DFT results

| crystal | space group | case | theory | remark | result | measured |
|---|---|---|---|---|---|---|
| niobium diselenide | - | 2D sheet, strained -2.4% along both in-plane axes | GFN1-xTB (tight binding) | - | density of states within about 0.2 eV of the Fermi energy 1.677 states/eV per atom; energy difference ΔE with respect to the unstrained lattice 4.809 meV/atom; mean in-plane 2D stress (positive = tensile) -0.755 N/m | - |
| sodalite-type Cd4Al6O12S | - | - | PW91 | - | conduction-band effective mass 0.38 mₑ | - |
| FeMn2CGa | P4/mmm | - | DFT (PBE) | - | volume 10.9 A^3/atom | - |
| Ti2SiGe | C2/m | +1.2% (001) biaxial strain | PET-MAD-S 1.6 (machine-learned potential) | - | lowest zone-center optical phonon frequency (negative if imaginary) 82.20 1/cm | - |
| γ-germanium nitride | Fd-3m | - | PET-MAD-S 1.6 (machine-learned potential) | - | lowest zone-center optical phonon frequency (negative if imaginary) 153.0 1/cm | - |
| ZrPtS4 | - | 2D sheet, ε = +1.6% along the shortest lattice translation, zero transverse strain | PET-OMat-S+D3(BJ) (machine-learned potential) | - | energy difference ΔE with respect to the unstrained lattice 2.369 meV/atom; in-plane uniaxial stress (+ tensile, − compressive) 1.353 N/m | - |
| SrSnS3 | P63/mmc | - | DFT (PBE) | doubtful: the gap is so narrow that the bands may be crossed or inverted | calculated minimum direct energy gap 0.152 eV | - |
| InGaSSe | - | 2D sheet, strained +0.5% along both in-plane axes | r2SCAN meta-GGA | - | mean NN distance 2.507 Å; thickness d from the bottommost to the topmost atom 4.976 Å; minimum first-shell coordination distance d_min of Ga 2.412 Å; longest Ga bond length in the first coordination shell 2.623 Å | - |
| PbGeS2Se2 | - | sheet, +0.8% biaxial strain in its plane | DFT-LDA | - | electron work function 6.18 eV | - |
| Si8C5Ge3 | Cm | -2.4% uniaxial strain along [001] | r2SCAN meta-GGA | - | lattice parameter a 22.90 Å; cell parameter along the b axis 3.360 Å; lattice parameter c 5.810 Å; mass density 3.854 g cm⁻³; mean NN distance 1.983 Å; minimum first-shell coordination distance d_min of Ge 2.231 Å | - |
| rhombohedral CsGeCl3 | R3m | on the lattice of CsGeBr3 | DFT (PBE) | - | calculated band gap 2.12 eV | - |
| Y3InGa2N6 | P3m1 | - | DFT (PBEsol) | - | mass density 5.479 g cm⁻³; mean NN distance 2.085 Å; lattice parameter a 3.544 Å; lattice parameter c 16.86 Å; average of the 4 shortest interatomic distances from the Y site 2.210 Å | - |
| FeIr3Ni2Si3 | P3m1 | - | MACE-MPA-0 (machine-learned potential) | - | incompressibility 202 GPa | - |
| orthorhombic tridymite (silica) | C2221 | +2% (001) biaxial strain | RPBE | - | volume 16.8 A^3/atom | unstrained SiO2 (C2221): volume = 15.08 Å³/atom (diffraction) |
| Sn3ZnO4 | - | 2D sheet, strained +4.5% along both in-plane axes | DFT (PBEsol) | - | mean NN distance 2.118 Å; thickness d from the bottommost to the topmost atom 2.253 Å; minimum first-shell coordination distance d_min of Sn 2.226 Å; longest Sn bond length in the first coordination shell 2.325 Å | - |
| scheelite-type silver perrhenate | - | - | r2SCAN meta-GGA | - | incompressibility 48 GPa | bulk modulus = 31 GPa |
| Ti2SC | P63/mmc | - | DFT (PBEsol) | - | volume 12.1 A^3/atom | volume = 12.49 Å³/atom (diffraction) |
| TaSbO5 | Cmcm | - | vdW-DF-cx | - | conduction-band effective mass 0.41 mₑ | - |
| ZnS | P63/mmc | - | DFT (PBEsol) | - | total energy with respect to the P63mc structure (form 1) 293.3 meV/atom | - |
| BaSrZr2O6 | Amm2 | +2.4% (001) biaxial strain | SevenNet-0 (machine-learned potential) | - | energy difference ΔE with respect to the unstrained lattice 14.66 meV/atom; mean in-plane stress (negative in compression) 6.255 GPa | - |
| GeSiO4 | I-4 | - | DFT (PBE) | doubtful | directional harmonic mean hole mass ⟨1/mh*⟩⁻¹ 5.491 mₑ | - |
| V4CP2 | P-62m | -4.5% uniaxial strain along [11-20] | DFT (PBE) | - | volume 11.6 A^3/atom | - |
| GeSi9 | I-4m2 | - | DFT (PBE) | - | conduction-band effective mass 0.27 mₑ | - |
| silver selenide | I4/mmm | +1% (001) biaxial strain | DFT (PBE) | - | volume 22.3 A^3/atom | unstrained Ag2Se (P212121): volume = 19.80 Å³/atom (diffraction) |
| Mg6CdZnO8 | P4/mmm | +2% uniaxial strain parallel to [001] | DFT (PBEsol) | doubtful | directional harmonic mean hole mass ⟨1/mh*⟩⁻¹ 0.623 mₑ | - |
| hafnium silicate | P-4m2 | - | DFT (PBEsol) | - | E_f -2.77 eV per atom | HfSiO4 (hafnon (zircon structure), I41/amd): formation enthalpy = -2050.6 kJ/mol (298 K, drop solution calorimetry) |
| BaSe | Fm-3m | on the lattice of BaS | DFT (PBEsol) | - | calculated minimum direct energy gap 1.917 eV | unstrained BaSe (NaCl type, Fm-3m): smallest direct gap = 3.66 eV (single crystal, 2 K, direct gap at X point) |
| SnGe5Si2 | R3m | -0.75% (0001) biaxial strain | DFT-LDA | - | calculated band gap 0.00 eV | - |
| Bi4S3Te3 | C2/m | - | DFT-LDA | - | E_f -0.25 eV per atom | - |
| Pb2InVO6 | Pmm2 | - | DFT-LDA | - | E_f -1.87 eV per atom | - |
| V2SeS | P-6m2 | - | DFT (PBE) | not the ground state | volume 16.1 A^3/atom | - |
| nickel(II) telluride | Cmcm | - | DFT (PBEsol) | - | density of states within about 0.4 eV of the Fermi energy 0.615 states/eV per atom | - |